Computed values

MoS2 (moly disulfide), ultrathin sheet, in-plane uniaxial ε = +1.6%, ⊥ shortest lattice translation | DFT-LDA (remark: without LO-TO splitting) | highest optical phonon frequency at Γ: 476 cm-1
LiCdPtSn (F-43m) | MACE-MPA-0 (machine-learned potential) (remark: without LO-TO splitting) | highest optical phonon frequency at Γ: 281 cm-1
tetragonal Hf2O6PbSr (P4/mmm) | SevenNet-0 (machine-learned potential) (remark: without LO-TO splitting) | highest optical phonon frequency at Γ: 802 cm-1
rhombohedral Mn2OSe (R-3m) | SevenNet-l3i5 (machine-learned potential) (remark: without LO-TO splitting) | highest optical phonon frequency at Γ: 359 cm-1
zinc-blende boron monophosphide, (001)-plane biaxial strain: +2.4% | DFT (PBE) (remark: without LO-TO splitting) | highest optical phonon frequency at Γ: 773 cm-1 [expt.: unstrained BP (zinc blende, F-43m): highest zone-centre phonon = 794 cm⁻¹ (300 K, Raman scattering)]
tetragonal AsNa (P4/mmm) | DFT (PBEsol) (remark: without LO-TO splitting) | highest optical phonon frequency at Γ: 221 cm-1
AlB2-type WB2 (P6/mmm) | DFT (PBEsol) (remark: without LO-TO splitting) | highest optical phonon frequency at Γ: 861 cm-1
CuGaO2 (R3m) | DFT (PBEsol) (remark: without LO-TO splitting) | highest optical phonon frequency at Γ: 552 cm-1 [expt.: CuGaO2 (rhombohedral delafossite, R-3m): highest zone-centre phonon = 729 cm⁻¹ (Raman spectroscopy)]